Q: What does PET-OMat-S (machine-learned potential) give for trigonal In6PAs2Sb3 [P3m1]?
A: The bulk modulus K is 42 GPa.

In experiments on ScN (Fm-3m), the bulk modulus is 221 GPa (powder, synchrotron XRD in a diamond anvil cell to 53.9 GPa).
Task: estimate the DFT-PBE result for h-ScN [P63/mmc].
Answer: bulk modulus K 161 GPa

Task: estimate the PET-OMat-S (machine-learned potential) result for rhombohedral Ni2Cu3Al2 [R3m].
Answer: bulk modulus K 134 GPa

Task: estimate the DFT (LDA) result for monoclinic Pb2HfSnO6 [C2/m].
Answer: bulk modulus K 179 GPa

Q: What does Stillinger-Weber (force field) give for HgZnTe2 [R3m]?
A: The bulk modulus K is 48 GPa.

Q: What does DFT-PBEsol give for tetragonal Ba3Si2 [P43212]?
A: The bulk modulus K is 34 GPa.

Q: What does DFT (r2SCAN) give for Cs2WCl6 [Fm-3m] (on the lattice of Rb2WCl6)?
A: The bulk modulus K is 23 GPa.

Task: estimate the SevenNet-0 (machine-learned potential) result for cubic AgMo7 [Im-3m].
Answer: bulk modulus K 219 GPa